Simulation summary

Task: estimate the HSE06+D3(BJ) result for Ti2Mo3S10 (Cm) (remark: doubtful: it includes the strain energy of another functional's geometry).
Answer: energy of formation -1.16 eV/atom

Task: estimate the r²SCAN result for the (10-10) CrFe3Sb4 surface (P-3m1) (3.4 Å thick).
Answer: work function 4.57 eV

Q: What does r²SCAN give for neutral antisite germanium on the tungsten sublattice (Ge_W) (next to 3 Ge and 7 Si) in W3GeSi5 (Fmm2) (periodic cell with 27 atoms)?
A: The density of states within about 0.4 eV of the Fermi level is 0.212 states/eV per atom.

Q: What does LDA give for indium replacing cadmium (In_Cd) (site 3 of 3) in cadmium(II) iodide (P-3m1) (1/12 substitution) (remark: doubtful: the moment doesn't fit the electron count, so bands are partly filled on this k-mesh)?
A: The theoretical widest gap near the Fermi level is 1.127 eV and the theoretical gap between filled and empty levels is 0.000 eV.
In experiments on CdI2 (4-layer polytype, P-3m1), the band gap is 3.1 eV (film, 150 nm, 295 K, optical absorption).

Q: What does r²SCAN give for neutral antisite copper on the molybdenum sublattice (Cu_Mo) (next to 12 Al) in WMo3Cu2Al10 (Cmmm) (32-atom supercell, referenced to the pure elements)?
A: The defect formation energy is 1.73 eV.

Q: What does PBEsol give for MgCe (Pm-3m)?
A: The lattice constant a is 3.770 Å, the density is 5.096 g/cm³, the mean distance to the nearest neighbour is 3.265 Å and the shortest distance between two atoms is 3.265 Å.
In the lab, it shows a = 3.9 Å (CsCl type).

Task: estimate the BEEF-vdW result for gallium replacing iron (Ga_Fe) in YFe2O4 (P2/m) (1/8 substitution) (remark: doubtful: the moment doesn't fit the electron count, so bands are partly filled on this k-mesh).
Answer: net spin moment of the cell 4.545 μB and largest spin moment on one atom 3.657 μB

Task: estimate the PBEsol+D3 result for an atomically thin sheet of In2Al2S3Se.
Answer: ionization energy 6.13 eV

Q: What does OFR2 give for V7PbAl4C4 (P-6m2) (intermediate pair) (remark: doubtful: it includes the strain energy of another functional's geometry)?
A: The interaction energy of the pair (negative for attraction) is 0.133 eV.

Task: estimate the PBEsol result for the (101) FeSn4 surface (P4/mcc) (6.4 Å thick).
Answer: surface energy 0.68 J/m2

Task: estimate the HISS result for the (10-10) AcOH surface (R-3m) (4.8 Å thick) (remark: doubtful: it includes the strain energy of another functional's geometry).
Answer: surface energy 1.16 J/m2

Task: estimate the HSE12 result for LaAlNb2O8 (P2) (remark: doubtful).
Answer: hole mass (harmonic mean over directions) 1.219 m_e

Q: What does PBEsol+DMFT give for tin replacing germanium (Sn_Ge) in Mn3GeC (Pm-3m) (1/7 substitution)?
A: The largest lasting moment of a d shell in the paramagnet is 1.084 μB and the largest instantaneous moment of a d shell is 2.168 μB.

Task: estimate the r²SCAN result for Sr2CaYMg8Pt4 (Cm).
Answer: mean distance from Ca to its 13 nearest neighbours 3.394 Å and mean distance from Y to its 13 nearest neighbours 3.373 Å

Q: What does HSEsol give for Sc3Ru2Pt (P-3m1)?
A: The density of states within about 0.4 eV of the Fermi level is 0.333 states/eV per atom.

Task: estimate the rev-vdW-DF2 result for a neutral missing zirconium atom (V_Zr) (15-fold site) in Zr2PdGe2 (C2/m) (periodic cell with 30 atoms).
Answer: density of states within about 0.4 eV of the Fermi level 0.522 states/eV per atom